DFT results

At the SevenNet-l3i5 (machine-learned potential) level, cubic GeTiO₃ shows a G_Hill of 83.64 GPa, a Young's modulus (Voigt–Reuss–Hill average) of 220.2 GPa, an elastic modulus C11 of 354.5 GPa, an elastic modulus C12 of 123.0 GPa, an elastic modulus C44 of 67.14 GPa and a Poisson's ratio (Voigt–Reuss–Hill average) of 0.317.
According to PBEsol, In₂GaP₃ in No. 156 (at the lattice parameters of In₂GaAs₃) has a G_Hill of 33.26 GPa, a Young's modulus (Voigt–Reuss–Hill average) of 78.39 GPa, an elastic modulus C11 of 87.85 GPa, an elastic modulus C12 of 18.96 GPa, an elastic modulus C13 of 13.35 GPa and an elastic modulus C33 of 98.92 GPa.
At the PBEsol level, rhombohedral cesium tribromogermanate in No. 160 shows a G_Hill of 11.10 GPa, a Young's modulus (Voigt–Reuss–Hill average) of 26.77 GPa, an elastic modulus C11 of 33.95 GPa, an elastic modulus C12 of 8.81 GPa and an elastic modulus C13 of 8.10 GPa.
At the PET-OMAD-S (machine-learned potential) level, Ta₆VC₇ in No. 71 shows a G_Hill of 161.0 GPa, a Young's modulus (Voigt–Reuss–Hill average) of 410.0 GPa, a Poisson's ratio (Voigt–Reuss–Hill average) of 0.274, a polycrystalline longitudinal sound velocity of 6.169 km s⁻¹, a S-wave velocity of the polycrystalline material of 3.445 km s⁻¹ and a Debye temperature derived from elastic moduli of 518.6 K.
According to PBE, rock-salt germanium(II) sulfide has a G_Hill of 49.42 GPa, a Young's modulus (Voigt–Reuss–Hill average) of 117.7 GPa, an elastic modulus C11 of 170.3 GPa, an elastic modulus C12 of 10.20 GPa and an elastic modulus C44 of 35.41 GPa.
At the PET-OMat-S (machine-learned potential) level, AgHf₂Sb₃ in No. 115 shows a G_Hill of 35.82 GPa, a Young's modulus (Voigt–Reuss–Hill average) of 94.43 GPa, an elastic modulus C11 of 116.6 GPa, an elastic modulus C12 of 79.70 GPa, an elastic modulus C13 of 61.34 GPa and an elastic modulus C33 of 140.8 GPa.
According to PET-OMat-S (machine-learned potential), Na9Si4 in Cmcm has a G_Hill of 9.90 GPa, a Young's modulus (Voigt–Reuss–Hill average) of 25.46 GPa, a Poisson's ratio (Voigt–Reuss–Hill average) of 0.286, a polycrystalline longitudinal sound velocity of 4.437 km s⁻¹, a S-wave velocity of the polycrystalline material of 2.430 km s⁻¹ and a Debye temperature derived from elastic moduli of 278.4 K.
Experimentally, AlN (P63mc) has a shear modulus of 130 GPa (polycrystal, ultrasonic), a Young's modulus of 350 GPa (typical value), a Poisson's ratio of 0.24 (ceramic, 298 K, hot-pressed), a longitudinal speed of sound of 10.92 km/s (single crystal, average of measured single-crystal elastic constants) and a transverse speed of sound of 6.396 km/s (single crystal, average of measured single-crystal elastic constants). According to MACE-MPA-0 (machine-learned potential), B1 aluminium nitride has a G_Hill of 222.4 GPa, a Young's modulus (Voigt–Reuss–Hill average) of 514.0 GPa, an energy relative to zinc blende of 162.7 meV/atom, a Poisson's ratio (Voigt–Reuss–Hill average) of 0.156, a polycrystalline longitudinal sound velocity of 11.52 km s⁻¹ and a S-wave velocity of the polycrystalline material of 7.357 km s⁻¹.
According to PET-OMat-S (machine-learned potential), MgCdHg3Se5 in Imm2 has a G_Hill of 15.04 GPa, a Young's modulus (Voigt–Reuss–Hill average) of 40.37 GPa, a Poisson's ratio (Voigt–Reuss–Hill average) of 0.342, a polycrystalline longitudinal sound velocity of 3.150 km s⁻¹, a S-wave velocity of the polycrystalline material of 1.544 km s⁻¹ and a Debye temperature derived from elastic moduli of 166.4 K.
According to PET-OMAD-S (machine-learned potential), Ag9Pd5 in P3m1 has a G_Hill of 44.53 GPa, a Young's modulus (Voigt–Reuss–Hill average) of 120.4 GPa, an elastic modulus C11 of 203.4 GPa, an elastic modulus C12 of 117.1 GPa, an elastic modulus C13 of 88.33 GPa and an elastic modulus C33 of 223.6 GPa.
According to MACE-MPA-0 (machine-learned potential), SiGe in No. 53 has a G_Hill of 46.19 GPa and a Young's modulus (Voigt–Reuss–Hill average) of 116.0 GPa.
At the MACE-MPA-0 (machine-learned potential) level, MnPtFe₆ in No. 123 shows a G_Hill of 51.70 GPa, a Young's modulus (Voigt–Reuss–Hill average) of 137.1 GPa, an elastic modulus C11 of 160.9 GPa, an elastic modulus C12 of 95.17 GPa, an elastic modulus C13 of 131.5 GPa and an elastic modulus C33 of 169.0 GPa.
At the SevenNet-l3i5 (machine-learned potential) level, Al₃PAs₂ in No. 44 shows a G_Hill of 33.85 GPa, a Young's modulus (Voigt–Reuss–Hill average) of 88.19 GPa, a Poisson's ratio (Voigt–Reuss–Hill average) of 0.303, an empirically predicted hardness H_V of 5.111 GPa, a polycrystalline longitudinal sound velocity of 6.091 km s⁻¹ and a S-wave velocity of the polycrystalline material of 3.239 km s⁻¹.
At the r2SCAN+rVV10 level, SiGe7 in P-43m shows a G_Hill of 57.43 GPa, a Young's modulus (Voigt–Reuss–Hill average) of 138.8 GPa, an elastic modulus C11 of 136.2 GPa, an elastic modulus C12 of 50.85 GPa and an elastic modulus C44 of 70.07 GPa.
At the PET-OMAD-S+D3(BJ) (machine-learned potential) level, TaMo2ReS8 in Pmm2 shows a G_Hill of 48.22 GPa, a Young's modulus (Voigt–Reuss–Hill average) of 119.7 GPa and a Poisson's ratio (Voigt–Reuss–Hill average) of 0.241.
At the PET-OMAD-S (machine-learned potential) level, rock-salt lanthanum mononitride shows a G_Hill of 51.78 GPa, a Young's modulus (Voigt–Reuss–Hill average) of 141.2 GPa, an elastic modulus C11 of 243.2 GPa, an elastic modulus C12 of 137.6 GPa, an elastic modulus C44 of 51.13 GPa and a Poisson's ratio (Voigt–Reuss–Hill average) of 0.364.
When Te (P3121) is measured, the shear modulus is 15.5 GPa (trigonal, polycrystal, 293 K), the Young's modulus is 41 GPa, the C11 is 32.57 GPa (trigonal, single crystal, 298 K), the C12 is 9 GPa (single crystal, 293 K, ultrasonic) and the C13 is 24.9 GPa (single crystal). According to r2SCAN+rVV10, trigonal tellurium has a G_Hill of 16.07 GPa, a Young's modulus (Voigt–Reuss–Hill average) of 39.35 GPa, an elastic modulus C11 of 32.71 GPa, an elastic modulus C12 of 8.11 GPa and an elastic modulus C13 of 23.07 GPa.
According to PET-OMat-S (machine-learned potential), ScAuP in No. 189 has a G_Hill of 22.29 GPa, a Young's modulus (Voigt–Reuss–Hill average) of 62.51 GPa, an elastic modulus C11 of 125.2 GPa, an elastic modulus C12 of 104.7 GPa, an elastic modulus C13 of 85.78 GPa and an elastic modulus C33 of 153.8 GPa.
According to PET-OMAD-S (machine-learned potential), W₅Mo₂C₇ in No. 8 has a G_Hill of 241.9 GPa, a Young's modulus (Voigt–Reuss–Hill average) of 591.3 GPa, a Poisson's ratio (Voigt–Reuss–Hill average) of 0.222, a polycrystalline longitudinal sound velocity of 7.007 km s⁻¹, a S-wave velocity of the polycrystalline material of 4.188 km s⁻¹ and a Debye temperature derived from elastic moduli of 634.6 K.
At the EAM (force field) level, Fe₂PtPd₃Ni₂ in No. 25 shows a G_Hill of 54.56 GPa and a Young's modulus (Voigt–Reuss–Hill average) of 147.5 GPa.
At the LDA level, cubic titanium disulphide shows a G_Hill of 34.37 GPa, a Young's modulus (Voigt–Reuss–Hill average) of 87.10 GPa, an elastic modulus C11 of 95.34 GPa, an elastic modulus C12 of 45.77 GPa, an elastic modulus C44 of 42.79 GPa and a Poisson's ratio (Voigt–Reuss–Hill average) of 0.267.
At the GFN1-xTB (tight binding) level, Ge₅Si₇ in No. 156 shows a G_Hill of 39.43 GPa, a Young's modulus (Voigt–Reuss–Hill average) of 101.2 GPa, an elastic modulus C11 of 138.2 GPa, an elastic modulus C12 of 52.61 GPa and an elastic modulus C13 of 40.38 GPa.
Experiment gives Ge (Fd-3m) a shear modulus of 54.8 GPa, a Young's modulus of 128 GPa, a C11 of 129 GPa (diamond), a C12 of 48.8 GPa (single crystal, 298 K), a C44 of 67.1 GPa (diamond structure) and a Poisson's ratio of 0.27 (diamond, 300 K). At the rev-vdW-DF2 level, diamond-cubic Ge in Fd-3m shows a G_Hill of 41.56 GPa, a Young's modulus (Voigt–Reuss–Hill average) of 100.2 GPa, an elastic modulus C11 of 98.60 GPa, an elastic modulus C12 of 35.92 GPa, an elastic modulus C44 of 50.21 GPa and a Poisson's ratio (Voigt–Reuss–Hill average) of 0.206.
According to GFN1-xTB (tight binding), NbRu₃O₈ in No. 148 has a G_Hill of 23.83 GPa, a Young's modulus (Voigt–Reuss–Hill average) of 67.79 GPa, an elastic modulus C11 of 179.7 GPa, an elastic modulus C12 of 116.9 GPa, an elastic modulus C13 of 124.2 GPa and an elastic modulus C33 of 230.2 GPa.